Simulation summary

Formula; Symmetry; System; expt.; Method; Remark; Result
Mn2AlGaGe2; Imma, #74; alternating spin-up and spin-down (110) planes; -; DFT-r2SCAN; -; "N(E) within ~0.4 eV of E_F 0.461 states/eV per atom; maximum local spin moment 2.885 Bohr magnetons"
SrLa2Al2Ge4; P-1; P-1 order; -; DFT-HSE06; -; N(E) within ~0.4 eV of E_F 0.322 states/eV per atom
Co2PdSe4; P-1, #2; P-1-ordered; -; DFT-r2SCAN; -; "N(E) within ~0.4 eV of E_F 0.592 states/eV per atom; configurational energy (C2/m ordering taken as zero) 53.00 meV per atom"
Ti2MnPt2CoAl2; C2, #5; -; -; DFT-r2SCAN; not the ground state; "N(E) within ~0.4 eV of E_F 0.261 states/eV per atom; degree of spin polarisation around E_F 34.97 %; maximum local spin moment 1.673 Bohr magnetons"
cabriite (Pd2CuSn); -; at 4 gigapascals; -; DFT-PBEsol; -; "N(E) within ~0.4 eV of E_F 0.453 states/eV per atom; ΔH relative to P4/mmm 29.67 meV per atom"
Nb4Mo2Si3Ge; Imma, #74; -; -; DFT-r2SCAN; -; "N(E) within ~0.4 eV of E_F 0.584 states/eV per atom; configurational energy (Amm2 ordering taken as zero) 2.307 meV per atom"
TiCr2AlC2; P63/mmc, #194; -; -; PBEsol+SOC; -; "N(E) within ~0.4 eV of E_F 0.674 states/eV per atom; maximum local spin moment 0.739 Bohr magnetons; maximum on-site orbital magnetic moment (absolute value) 0.007 Bohr magnetons"
Zr2PtNiSi4; Cmc21, #36; Cmc21 configuration, 100% heteroatomic pairs; -; DFT-r2SCAN; -; "N(E) within ~0.4 eV of E_F 0.477 states/eV per atom; configurational energy (Pm ordering taken as zero) -9.139 meV per atom"
MnN; I4/mmm, #139; -2% biaxial strain parallel to (100); unstrained MnN (theta-MnN, tetragonally distorted NaCl type, I4/mmm): ordered moment 3.3 μB (for Mn, 300 K, neutron powder diffraction); DFT-PBEsol; -; "N(E) within ~0.4 eV of E_F 0.592 states/eV per atom; maximum local spin moment 2.630 Bohr magnetons; strain energy E_s 10.57 meV per atom; direction-averaged in-plane stress σ_ip (positive for tension) -10.11 GPa"
CoIn3; P42/mnm, #136; -1.6% biaxial strain parallel to (100); -; DFT (LDA); -; N(E) within ~0.4 eV of E_F 0.451 states/eV per atom
MnW5; Cmmm; spins ferromagnetic; -; DFT-PBEsol; -; "N(E) within ~0.4 eV of E_F 0.769 states/eV per atom; degree of spin polarisation around E_F 34.62 %; maximum local spin moment 1.526 Bohr magnetons"
Y6N5F; C2/m, #12; -1% biaxial strain parallel to (001); -; optB88-vdW; -; N(E) within ~0.4 eV of E_F 0.206 states/eV per atom